TlGa3Al2N6 in P3m1, no. 156; rev-vdW-DF2 (remark: doubtful: the gap is so narrow that the bands may be crossed or inverted); theoretical band gap Eg 0.06 eV
Al5N2As3 in Imm2, no. 44; DFT-PBEsol; Debye temperature from elastic constants 485.4 K
TaCuGe2 in P4/nmm, no. 129; PET-OMat-S (machine-learned potential); lowest optical phonon frequency at Γ (imaginary shown as negative) 72.09 cm-1
ordered Zn0.2Cd0.8S0.4Te0.6 in R3m, no. 160; HSE12; theoretical band gap Eg 1.20 eV
V4GaSiC2 in P-6m2, no. 187; PET-OMat-S (machine-learned potential); volume per atom 11.7 A^3/atom
MgCd2CuO4 in R3m, no. 160; DFT-PBEsol; ΔHf -1.20 eV/atom
CsLiHgS2 in I-4m2, no. 119; PET-MAD-S 1.6 (machine-learned potential); c44 12.59 GPa; Poisson's ratio (Voigt–Reuss–Hill average) 0.251; longitudinal sound speed in the polycrystalline material 3.016 km/s; polycrystalline shear wave velocity 1.740 km/s; Debye temperature from elastic constants 193.8 K
Rb2YSbTe4 in P2/m, no. 10; DFT-PBEsol (remark: without LO-TO splitting); ω_max(Γ) 170 cm-1
CdMn2SnO6 in R3, no. 146; OFR2; magnetic moment per atom 0.80 μB per atom
hcp rhodium in P63/mmc, no. 194, at a pressure of 8 GPa; DFT-r2SCAN; theoretical band gap Eg 0.00 eV; vs experimental value: Rh (phase not stated) at ambient pressure: band gap = 0 eV (a metal, no gap)
In3Ga2AlP6 in P3m1, no. 156; DFT-r2SCAN; ΔHf -0.44 eV/atom
Sn3SeS5 in R3, no. 146; rVV10; ΔHf -0.46 eV/atom
ScPt2Ga in P63/mmc, no. 194; HSEsol; theoretical band gap Eg 0.00 eV
Sr2Cu3O5 in Cmmm, no. 65; PBEsol+U; D(E) averaged from about 0.2 eV below to about 0.2 eV above EF 0.308 states/eV per atom
ordered Sc0.25Ga0.5Al0.25N in P3m1, no. 156, (0001) in-plane biaxial strain of -4.5%, no out-of-plane cell relaxation; DFT-r2SCAN; mean nearest-neighbour (NN) spacing 1.892 Å; d_min(N–first shell) 1.837 Å; maximum first-shell N–neighbour separation r_max 2.089 Å
ordered Mg0.5Cd0.25Zn0.25Te in P-4m2, no. 115; DFT-PBEsol; hole eff. mass (directional harmonic avg.) 0.292 m₀; G_VRH 14.16 GPa; Young's modulus (Voigt–Reuss–Hill average) 38.03 GPa; c11 63.67 GPa; c12 22.52 GPa
trigonal lithium niobate, +1% (11-20) biaxial strain; WC; volume per atom 10.8 A^3/atom; vs experimental value: unstrained LiNbO3 (R3c): volume = 10.62 Å³/atom (diffraction)
c-titanium disulfide; DFT-HSE06 (remark: without LO-TO splitting); ω_max(Γ) 394 cm-1
Hg3STeSe in Cc, no. 9; PET-MAD-S 1.6 (machine-learned potential); G_VRH 13.23 GPa; Young's modulus (Voigt–Reuss–Hill average) 36.21 GPa; highest Γ-point phonon frequency of the simulation cell 245.6 cm-1; Hg3SSe2–Hg3STe2 mixing energy (Cc endmembers as reference) 3.308 meV per atom; Poisson's ratio (Voigt–Reuss–Hill average) 0.369; longitudinal sound speed in the polycrystalline material 2.876 km/s
ordered LiSe0.75S0.25 in P3m1, no. 156, shear strain of +1.8% between the [0001] and [11-20] directions; DFT-r2SCAN; theoretical minimum vertical band gap 0.680 eV
ScBiSe in I4/mmm; DFT (LDA) (remark: doubtful: the k-mesh, or the interpolation on it, may be too coarse); D(E) averaged from about 0.2 eV below to about 0.2 eV above EF 0.127 states/eV per atom
Ta4ZnC2P in P-6m2, no. 187; MACE-MPA-0 (machine-learned potential); c44 137.6 GPa; Poisson's ratio (Voigt–Reuss–Hill average) 0.274; longitudinal sound speed in the polycrystalline material 5.534 km/s; polycrystalline shear wave velocity 3.089 km/s; Debye temperature from elastic constants 426.4 K
ordered In0.5Ga0.5As0.5P0.5 in P-4m2, no. 115, +0.75% strain applied along the [001] axis; DFT-r2SCAN; lowest optical phonon frequency at Γ (imaginary shown as negative) 52.36 cm-1
Cd4HgZnS6 in P3m1, no. 156; DFT-r2SCAN; effective mass of electrons 0.14 m₀